Calculations on Ge5Si6C5 (No. 8) with r2SCAN yield a computed bandgap of 0.0 eV.
Calculations on ordered In0.2Ga0.8Sb (No. 160) with LDA yield a mean atomic volume of 29 Å^3/atom.
With PBE, we obtain for NbTi3O8 (No. 12) (+2.4% (001) biaxial strain, out-of-plane dimension fixed) a net magnetization of 0.1 Bohr magnetons per atom.
Experiment gives unstrained CrBr3 (rhombohedral layered, R-3) a saturation moment per atom of 0.769 μB (single crystal, 2 K, SQUID magnetometry). Calculations on rhombohedral CrBr3 (-1.5% [1-100] uniaxial strain) with LDA yield a net magnetization of 0.8 Bohr magnetons per atom.
As measured, KNO3 (R3m) has a = 5.47, c = 8.992 Å (single crystal, 298 K, single-crystal X-ray diffraction). As measured, KNO3 (Pnma) has a density of 2.1 g/cm³ (specific gravity). With PBE, we obtain for KNO3 (R3m) a lattice constant a of 5.522 angstrom, a ρ_calc of 2.023 g cm⁻³, a mean nearest-neighbour distance of 1.587 angstrom, a d_min(N–first shell) of 1.270 angstrom and a longest N bond length in the first coordination shell of 1.270 angstrom.
Calculations on ordered In0.75Al0.25Sb (No. 8) (+2% equibiaxial strain in (010)) with PET-OMat-S+D3(BJ) (machine-learned potential) yield an E_strain of 6.634 meV atom⁻¹ and an average in-plane normal stress (+ tensile, − compressive) of 1.549 GPa.
Calculations on ordered Ti0.5Hf0.5Si2 (No. 22) with PET-MAD-S 1.6 (machine-learned potential) yield a mean atomic volume of 15 Å^3/atom.
With LAK, we obtain for HfTi6N7 (No. 139) (remark: doubtful: it includes the strain energy of another functional's geometry) a formation energy per atom of -1.8 eV atom⁻¹.
Calculations on VFeBi (F-43m) with PBEsol yield a directionally averaged hole effective mass (harmonic mean) of 1.079 m₀, a Voigt–Reuss–Hill shear modulus of 33.56 GPa, a Hill Young's modulus EH of 93.97 GPa, a stiffness matrix element C11 of 266.1 GPa and a stiffness matrix element C12 of 102.0 GPa.
With r2SCAN+D4, we obtain for B2 LiAg (+2% [110] uniaxial strain) a N(E) within ~0.2 eV of EF of 0.278 states/eV per atom, an E_strain of 0.958 meV atom⁻¹ and a uniaxial stress (+ tensile, − compressive) of 0.984 GPa.
Calculations on ordered Hg0.5Mg0.5Se (No. 156) with PBEsol (remark: without LO-TO splitting) yield a maximum zone-center phonon frequency (no LO-TO splitting) of 270 cm⁻¹.
With r2SCAN, we obtain for MnFe2Pd3Ni6 (No. 25) a formation energy per atom of -0.1 eV atom⁻¹.
Calculations on AlGaO3 (No. 155) with LDA yield a formation energy per atom of -2.9 eV atom⁻¹.
With PET-OMat-S (machine-learned potential), we obtain for zinc blende InN (+1% [111] uniaxial strain) a softest optical mode frequency at q = 0 (negative if unstable) of 428.1 cm⁻¹.
With PBEsol, we obtain for InGaS3 (No. 140) a formation energy per atom of -0.2 eV atom⁻¹.
With revPBE, we obtain for AgIn (R-3m) (remark: doubtful) an average vF of 12.22 10⁵ m/s.
Measurements on Ga2AlN3 (alloy, P63mc) find a band gap of 4.09 eV (film, photoluminescence peak). Calculations on Ga2AlN3 (No. 44) (-1% [010] uniaxial strain) with HSE06@PBE yield a computed bandgap of 3.8 eV.
With PET-OMAD-S+D3(BJ) (machine-learned potential), we obtain for ordered InSe0.5S0.5 (No. 164) a formation energy per atom of -0.5 eV atom⁻¹.
With MACE-MPA-0 (machine-learned potential), we obtain for MnS2 (Pa-3) (-2.25% uniaxial strain along [111], other dimensions held) an E_strain of 6.272 meV atom⁻¹ and a uniaxial stress (+ tensile, − compressive) of -6.743 GPa.
With r2SCAN, we obtain for Mg3Ir (No. 194) (+4.5% equibiaxial strain in (0001)) a N(E) within ~0.2 eV of EF of 0.371 states/eV per atom.
Calculations on CsRbLi4Cl6 (No. 12) (+1% (001) biaxial strain, out-of-plane dimension fixed) with SevenNet-l3i5 (machine-learned potential) yield an E_strain of 0.785 meV atom⁻¹ and an average in-plane normal stress (+ tensile, − compressive) of 0.499 GPa.
Calculations on ordered CdSn0.5Si0.5O3 (No. 146) with r2SCAN+D3(BJ) yield a conduction-band effective mass of 0.25 m₀.
With PBEsol, we obtain for Al3As2Sb (No. 156) a B0 of 64 GPa.
With EAM (force field), we obtain for CoAlNi2 (No. 160) (remark: doubtful: it relaxed to a cell whose proportions differ from the given one's by over 8%) a softest optical mode frequency at q = 0 (negative if unstable) of 85.52 cm⁻¹.